formula & space group & system & functional & remark & cell volume per atom [Å3/atom] & measured \\
\hline
zinc-blende magnesium telluride & - & - & PET-MAD-S 1.6+D3(BJ) (machine-learned potential) & - & 33.1 & MgTe (P63mc): volume 33.00 Å³/atom (diffraction) \\
Zn3AuCa2 & R-3m & - & PBEsol & - & 19.3 & - \\
AlGa3PAs3 & Pmm2 & under biaxial strain of +1.5% in the (001) plane & LDA & - & 22.1 & - \\
CdPb4STe4 & R3m & - & r²SCAN & - & 31.7 & - \\
Cd3Zn2S3Se2 & R3m & - & r²SCAN & - & 24.3 & - \\
AlGa4InSb6 & P3m1 & -4.5% strain applied along the [11-20] axis & HSE06 & - & 29.2 & - \\
ScGaZnO4 & R3m & - & r²SCAN & - & 11.3 & - \\
Ca5B3O9F & Cm & under an applied pressure of 8 GPa & PBEsol & - & 11.6 & Ca5B3O9F (Cm) at ambient pressure: volume 12.59 Å³/atom (diffraction) \\
In2AgNaS2Te2 & C2 & - & rMS-RPBEl & - & 31.2 & - \\
Ru2SrGeAs & I4mm & - & HSE06 & - & 19.0 & - \\
YCuS2 & P3m1 & - & HSE06 & - & 20.6 & YCuS2 (Pnma): volume 21.06 Å³/atom (diffraction) \\
VTa5C6 & P-3m1 & - & PBEsol & - & 10.6 & - \\
Ag2Te & P212121 & - & r²SCAN & - & 23.3 & Ag2Te (P21/c): volume 22.61 Å³/atom (diffraction) \\
SnCoAg2S4 & I-42m & under biaxial strain of +0.8% in the (100) plane & PBEsol & - & 21.4 & - \\
Ga2NiFe5 & I4/mmm & - & HSEsol & doubtful: the cell isn't fully relaxed & 12.2 & - \\
TlRb2I3 & Immm & under biaxial strain of +0.75% in the (001) plane & HSE06 & - & 49.7 & - \\